Formula & Symmetry & System & experiment & Theory & Remark & Volume [Å³/atom] \\
\hline
CuTaN2 & I41/amd & - & CuTaN2 (R-3m): volume 12.38 Å³/atom (293 K, diffraction) & HSE06 & - & 11 \\
TiZr2S3Se3 & P3m1 & - & - & r2SCAN+D3(BJ) & - & 23 \\
Sb4GaP4As & Imm2 & - & - & PBEsol & - & 26 \\
HfTaNb & I4mm & - & - & LDA & - & 18 \\
Cd4Hg2S3TeSe2 & Cm & - & - & PBEsol & - & 27 \\
YMoN3 & Ama2 & - & - & SCAN+rVV10 & - & 14 \\
Sn3Si7 & I-4m2 & -1% biaxial strain in the (001) plane & - & MS1 & - & 24 \\
Ca4Cu4SbAs3 & I4mm & at 20 GPa & - & HSE06 & - & 17 \\
Ni2Al & Cmc21 & at 2.5 GPa & - & r2SCAN+rVV10 & - & 11 \\
Pb2Ge3C & Cm & - & - & HSE06 & - & 24 \\
InGaAlAs3 & P3m1 & uniaxial [0001] strain of -3% & - & PBEsol+D3(BJ) & - & 24 \\
NaRa2O6I & Fm-3m & - & - & HSE06 & - & 15 \\
Zr2Rh3Si & R-3m & - & - & PBEsol & - & 16 \\
ordered Ta0.5Nb0.5MoP2 & Amm2 & - & - & AM05 & - & 15 \\
CsPbBr3 & Cmcm & +1.2% biaxial strain in the (010) plane & unstrained CsPbBr3 (Pnma): volume 39.83 Å³/atom (diffraction) & r2SCAN & - & 39 \\
Ce3GaN & Pm-3m & - & - & r2SCAN & doubtful & 23 \\
Ti2RuRh & Fm-3m & - & - & PET-OMAD-S (machine-learned potential) & - & 14 \\
VRuAgZn & F-43m & - & - & HSE06 & - & 15 \\
Zr3NbAg2 & P4/mmm & - & - & PBEsol & - & 20 \\
NaAuC2 & C2/m & - & - & r2SCAN & - & 18 \\
TaPtAl & F-43m & - & - & r2SCAN+SOC & - & 18 \\
Rb2ZrClI4Br & I4mm & - & - & r2SCAN & - & 41 \\
AgSe & C2/m & - & - & r2SCAN+rVV10 & - & 21 \\
TiAgZnIn & P4mm & - & - & LAK & - & 19 \\